| Compound | Symmetry | System | Method | Remark | Result | measured |
|---|---|---|---|---|---|---|
| ZnCdSSe | Pmm2 | +2.4% (001) biaxial strain | optB86b-vdW | - | E_strain 4.595 meV atom⁻¹; ⟨σ_∥⟩ (tension positive) 1.262 GPa | - |
| CdLiP | P6₃mc | - | DFT-LDA | - | calculated VBM–CBM gap 0.26 eV | CdLiP (half-Heusler, F-43m): band gap = 1.3 eV |
| LaSrO₄ | Cm | - | DFT (r2SCAN) | doubtful: a missing or small moment may come from starting with too little spin, or none; without LO-TO splitting | highest Γ-point phonon frequency 1025 cm⁻¹ | - |
| Al₂RhPt₂Ru | P-4m2 | - | DFT (PBEsol) | without LO-TO splitting | highest Γ-point phonon frequency 387 cm⁻¹ | - |
| Sn₃NiBa | I4mm | - | DFT (r2SCAN) | - | intrinsic resistivity at 300 K 20.9 micro-ohm cm | - |
| Y₃C₂ | R-3m | - | BEEF-vdW | without LO-TO splitting | highest Γ-point phonon frequency 517 cm⁻¹ | - |
| MgCO3 | P321 | - | DFT (r2SCAN) | without LO-TO splitting | highest Γ-point phonon frequency 1468 cm⁻¹ | MgCO3 (R-3c): highest zone-centre phonon = 1446 cm⁻¹ (single crystal, Raman) |
| Rh₂Sb | P6₃/mmc | - | DFT (PBEsol) | - | crystal density 10.38 g/cc; ⟨d_NN⟩ 2.604 Å; unit-cell parameter a 4.018 Å; lattice parameter c 7.498 Å; ⟨d_NN⟩ (Rh site, 7-fold coordination) 2.623 Å | - |
| YLaO₂Te | I4mm | - | DFT (PBEsol) | - | relative permittivity ε_r (electronic contribution, averaged over directions) 7.221; n_avg (long-wavelength limit, mean over directions) 2.687; birefringence (n_e − n_o) -0.304 | - |
| CrCaBr₅Cl | P1 | - | DFT (r2SCAN) | doubtful: it includes the strain energy of another functional's geometry | formation enthalpy -1.48 eV atom⁻¹ | - |
| In₅PBi₂Sb₂ | C2/m | - | DFT (PBEsol) | - | lowest optical-branch frequency at the BZ center (negative for an imaginary mode) 25.41 cm⁻¹ | - |
| InAl4Sb5 | I-4m2 | - | r2SCAN+D3(BJ) | - | mean atomic volume 30.1 Å^3/atom | - |